DFT results

When Ti2InN [P6_3/mmc] is calculated with DFT-PBEsol, the volume is 14 Å³ per atom.

When FrPbSb [C2/m] is calculated with DFT (r2SCAN), the volume is 45 Å³ per atom.

In the lab, BaIn2O4 (P21/c) shows a volume of 14.68 Å³/atom (diffraction). When BaIn2O4 [R-3m] is calculated with DFT-PBEsol, the volume is 17 Å³ per atom.

Experiment gives GeP (C2/m) a volume of 20.75 Å³/atom (90 K, diffraction). We ran r²SCAN+D3(BJ) on GeP [P-3m1] (remark: doubtful: it relaxed to a cell whose proportions differ from the given one's by over 8%) and found that its volume is 22 Å³ per atom.

We ran PET-MAD-S 1.6 (machine-learned potential) on Hf2ZnSi [P2_1/m] and found that its volume is 18 Å³ per atom.

When CsNaTe [P4/nmm] is calculated with DFT (r2SCAN), the volume is 41 Å³ per atom.

We ran SevenNet-0 (machine-learned potential) on ordered InP0.8Sb0.2 [Cm] and found that its volume is 28 Å³ per atom.

We ran DFT (r2SCAN) on Ba4GeTeBr2 [P2/m] and found that its volume is 41 Å³ per atom.

When RuIr [Pmma] is calculated with DFT-PBEsol, the volume is 14 Å³ per atom.

We ran PET-MAD-S 1.6 (machine-learned potential) on Ag2IrCu21 [P2/m] and found that its volume is 12 Å³ per atom.

We ran DFT (r2SCAN) on BaVNiP2 [I-4m2] and found that its volume is 19 Å³ per atom.

We ran MACE-MPA-0 (machine-learned potential) on Sc3Pt2Ga3 [P-62m] and found that its volume is 19 Å³ per atom.